According to EAM (force field), Co₄Pd (space group Immm) has a θD from elastic constants of 352.3 K. According to HSE06 hybrid DFT, HfTiCr₄ (space group F-43m) (superlattice, 1/1 stacking) has a θD from elastic constants of 399.9 K. According to DFT-LDA, InGaP2 (space group P3m1) (1 + 1 superlattice) has a θD from elastic constants of 352.1 K. At the DFT (PBEsol) level, Sr3Ca3Sn2O (space group P3m1) (1 + 1 superlattice) shows a θD from elastic constants of 252.1 K. At the PET-OMat-S (machine-learned potential) level, Zr₃SiB (space group Cmcm) shows a θD from elastic constants of 428.2 K. According to DFT-LDA, InGaAs₂ (space group P3m1) (superlattice, 1/1 stacking) has a θD from elastic constants of 277.4 K. According to DFT (PBEsol), ScInN₂ (space group P-4m2) (superlattice, 1/1 stacking) has a θD from elastic constants of 395.5 K. According to SevenNet-0 (machine-learned potential), Ga4P2AsSb (space group I-4) has a θD from elastic constants of 271.6 K. According to PET-MAD-S 1.6 (machine-learned potential), Zr₂WSiGe (space group Pmc2₁) (superlattice, 2/2 stacking) has a θD from elastic constants of 439.5 K. At the PET-OMat-S (machine-learned potential) level, Fe₂Co₂PtNi (space group P6mm) (superlattice, 1/1 stacking) shows a θD from elastic constants of 361.4 K. At the r²SCAN+D3(BJ) level, PdTeSe (space group P3m1) (superlattice, 1/1 stacking) shows a θD from elastic constants of 191.0 K. In experiments on PdTeSe (alloy, CdI2-type 1T, Se/Te disordered, P-3m1), the Debye temperature is 213 K (calorimetric, specific heat). At the SevenNet-0 (machine-learned potential) level, Co₂CuAl₃ (space group Cmmm) shows a θD from elastic constants of 396.4 K. According to DFT (PBEsol), Hf₂Au₂InGa (space group R3m) (superlattice, 1/1 stacking) has a θD from elastic constants of 258.6 K. According to PET-OMAD-S (machine-learned potential), HfV₂MoN₂ (space group Imm2) (remark: doubtful: it relaxed to a cell whose proportions differ from the given one's by over 8%) has a θD from elastic constants of 484.2 K. According to DFT (PBEsol), La₂VWN₄ (space group Pmma) (superlattice, 2/2 stacking) has a θD from elastic constants of 535.2 K. At the PET-MAD-S 1.6 (machine-learned potential) level, Mo2RuPtSi2 (space group Pmc21) (1 + 1 superlattice) shows a θD from elastic constants of 380.1 K. According to PET-OMat-S (machine-learned potential), Mo₃W₃Si₂ (space group R32) (superlattice, 1/1 stacking) has a θD from elastic constants of 463.6 K. At the DFT (PBEsol) level, Ta₂Nb₂FePt (space group Cmmm) (superlattice, 2/2 stacking) shows a θD from elastic constants of 291.0 K. At the DFT (PBEsol) level, Ca₂Ni₃CuSiGe (space group P3m1) (superlattice, 1/1 stacking) shows a θD from elastic constants of 376.9 K. At the PET-OMAD-S (machine-learned potential) level, Zr₂PdAuGa₂ (space group P-6m2) (superlattice, 1/1 stacking) shows a θD from elastic constants of 283.0 K. At the MACE-MPA-0 (machine-learned potential) level, Li₂AgAuP₄ (space group P1) (superlattice, 1/1 stacking) shows a θD from elastic constants of 233.2 K. According to MACE-MPA-0 (machine-learned potential), SnPbBi2O4Cl2 (space group Amm2) has a θD from elastic constants of 183.1 K. According to SevenNet-0 (machine-learned potential), LaWFe (space group Imma) has a θD from elastic constants of 150.1 K. At the SevenNet-l3i5 (machine-learned potential) level, Co₄Ni₄N (space group I4/mmm) (superlattice, 1/1 stacking) shows a θD from elastic constants of 505.6 K. At the PET-OMat-S (machine-learned potential) level, Zr₆Si₂BC (space group C2/m) (superlattice, 1/1 stacking) shows a θD from elastic constants of 453.2 K. According to PET-MAD-S 1.6 (machine-learned potential), AlGaN₂ (space group R3m) (superlattice, 2/2 stacking) has a θD from elastic constants of 751.9 K. According to HSE06 hybrid DFT, ZrTaC₂ (space group R-3m) (superlattice, 1/1 stacking) has a θD from elastic constants of 661.7 K. At the MACE-MPA-0 (machine-learned potential) level, Mn₂Co₂SiGe (space group P-6m2) (superlattice, 1/1 stacking) shows a θD from elastic constants of 443.1 K. At the DFT (PBEsol) level, NbMoW6 (space group Pmmn) (2 + 2 superlattice) shows a θD from elastic constants of 385.7 K. According to DFT (PBEsol), Ti2Al3Pt3 (space group R-3m) (1 + 1 superlattice) has a θD from elastic constants of 379.2 K. According to DFT (PBEsol), CePt₄ (space group I4/mmm) has a θD from elastic constants of 172.1 K. According to PET-OMat-S (machine-learned potential), Lu₂MnNi₂ (space group Immm) has a θD from elastic constants of 242.2 K.